First-principles data

SnTiO3 (space group Amm2) was studied in MACE-MPA-0 (machine-learned potential), where its lowest optical phonon at the zone centre (negative if imaginary) equals 24.59 cm⁻¹.
In₆PAs₅ (space group P3m1, No. 156) ((0001) plane strained biaxially by +1.2%) was studied in GFN1-xTB (tight binding), where its lowest optical phonon at the zone centre (negative if imaginary) equals 10.80 cm⁻¹.
bismuth oxytelluride (Bi₂O₂Te) (space group I4/mmm, No. 139) was studied in PBEsol, where its lowest optical phonon at the zone centre (negative if imaginary) equals 54.75 cm⁻¹.
Within optB88-vdW, Li₂ClBr (space group P3m1, No. 156) is found to have a lowest optical phonon at the zone centre (negative if imaginary) of 60.38 cm⁻¹.
Within LAK, HfNiSi (space group F-43m) is found to have a lowest optical phonon at the zone centre (negative if imaginary) of 240.1 cm⁻¹.
CdZnF₄ (space group I4₁/amd, No. 141) was studied in SevenNet-0 (machine-learned potential), where its lowest optical phonon at the zone centre (negative if imaginary) equals -171.1 cm⁻¹.
InSbPAs (space group Pmm2, No. 25) was studied in PET-MAD-S 1.6 (machine-learned potential), where its lowest optical phonon at the zone centre (negative if imaginary) equals 70.10 cm⁻¹.
SiO2 (space group P6422) (+1.5% biaxial strain in the (0001) plane) was studied in rigid-ion Morse (force field), where its lowest optical phonon at the zone centre (negative if imaginary) equals -52.73 cm⁻¹.
Within PBEsol, RbSn₂AsBr₂ (space group P-6m2, No. 187) is found to have a lowest optical phonon at the zone centre (negative if imaginary) of 43.42 cm⁻¹.
PtSi₅C₅Sn (space group P3m1, No. 156) was studied in MACE-MPA-0 (machine-learned potential), where its lowest optical phonon at the zone centre (negative if imaginary) equals 56.67 cm⁻¹.
Within PET-OMAD-S (machine-learned potential), KCuTiN₂ (space group P-4m2, No. 115) is found to have a lowest optical phonon at the zone centre (negative if imaginary) of 85.10 cm⁻¹.
AuIn₄ (space group Ccce, No. 68) was studied in PET-OMAD-S (machine-learned potential), where its lowest optical phonon at the zone centre (negative if imaginary) equals 24.21 cm⁻¹.
Within r2SCAN+D3(BJ), MoSTe (space group R3m, No. 160) ((0001) plane strained biaxially by -0.8%) is found to have a lowest optical phonon at the zone centre (negative if imaginary) of 165.2 cm⁻¹.
YRu₂RhSi₂ (space group Cmmm, No. 65) was studied in PET-OMat-S (machine-learned potential), where its lowest optical phonon at the zone centre (negative if imaginary) equals 70.75 cm⁻¹.
rock-salt yttrium arsenide (space group Fm-3m, No. 225) (-2.25% [001] uniaxial strain) was studied in PBE, where its lowest optical phonon at the zone centre (negative if imaginary) equals 172.4 cm⁻¹.
InN (space group F-43m) (-2.4% biaxial strain in the (001) plane) was studied in PBE+D3(BJ), where its lowest optical phonon at the zone centre (negative if imaginary) equals 453.4 cm⁻¹.
Within SevenNet-0 (machine-learned potential), LiGaSSe (space group I2₁2₁2₁, No. 24) is found to have a lowest optical phonon at the zone centre (negative if imaginary) of 81.17 cm⁻¹.
Within PET-OMat-S (machine-learned potential), Pd₄GeSi₃ (space group R3, No. 146) is found to have a lowest optical phonon at the zone centre (negative if imaginary) of 66.19 cm⁻¹.
Within PBE, tungsten(VI) oxide (WO₃) (space group Cmcm, No. 63) is found to have a lowest optical phonon at the zone centre (negative if imaginary) of 70.99 cm⁻¹.
Zr₂PtCu (space group P4/mmm, No. 123) was studied in PBEsol, where its lowest optical phonon at the zone centre (negative if imaginary) equals 75.23 cm⁻¹.
GaAlAs₂ (space group P-3m1, No. 164) was studied in MACE-MPA-0 (machine-learned potential), where its lowest optical phonon at the zone centre (negative if imaginary) equals 95.01 cm⁻¹.
aluminium phosphate (AlPO₄) (space group I-4, No. 82) was studied in PBEsol, where its lowest optical phonon at the zone centre (negative if imaginary) equals 112.8 cm⁻¹, its mean electronic relative permittivity equals 2.153, its long-wavelength refractive index (mean over directions) equals 1.467 and its birefringence (extraordinary less ordinary index) equals 0.003. In the lab, AlPO4 (P3221) shows an electronic permittivity of 2.35 (along c, optical value quoted from Weber's handbook). In the lab, AlPO4 (berlinite, P3121) shows a refractive index of 1.524 (mean of ordinary and extraordinary indices, wavelength not clearly stated).
Within MACE-MPA-0 (machine-learned potential), rutile MnF2 (space group P42/mnm) (+3.6% biaxial strain in the (001) plane, other dimensions held) (remark: not the ground state) is found to have a lowest optical phonon at the zone centre (negative if imaginary) of 95.19 cm⁻¹.
Within PBE, a 2D form of TaAsCl is found to have a lowest optical phonon at the zone centre (negative if imaginary) of 93.87 cm⁻¹.
tin carbide (SnC) (space group R3m, No. 160) was studied in PBE, where its lowest optical phonon at the zone centre (negative if imaginary) equals 64.73 cm⁻¹.
Within PET-OMAD-S (machine-learned potential), Hf₂Zr₃N₅ (space group R-3m, No. 166) is found to have a lowest optical phonon at the zone centre (negative if imaginary) of 84.07 cm⁻¹.
germanium carbide (GeC) (space group P6₃/mmc, No. 194) (at 1 GPa) was studied in LDA, where its lowest optical phonon at the zone centre (negative if imaginary) equals 28.16 cm⁻¹.
Sc₂YN₃ (space group P-3m1, No. 164) was studied in SevenNet-0 (machine-learned potential), where its lowest optical phonon at the zone centre (negative if imaginary) equals 82.70 cm⁻¹.
WMoS₂Se₂ (space group P3m1, No. 156) ((0001) plane strained biaxially by +1%) was studied in PBE+D3(BJ), where its lowest optical phonon at the zone centre (negative if imaginary) equals 18.57 cm⁻¹.
Within PBEsol, GaAlP₂ (space group P3m1, No. 156) (-3% strain along the [11-20] axis, no transverse cell relaxation) is found to have a lowest optical phonon at the zone centre (negative if imaginary) of 82.30 cm⁻¹, a mean electronic relative permittivity of 9.392 and a long-wavelength refractive index (mean over directions) of 3.065.
CsCl-type TiRu ((111) plane strained biaxially by +3.6%) was studied in r2SCAN, where its lowest optical phonon at the zone centre (negative if imaginary) equals 201.2 cm⁻¹.
Within revPBE, cubic scandium trifluoride is found to have a lowest optical phonon at the zone centre (negative if imaginary) of 116.2 cm⁻¹.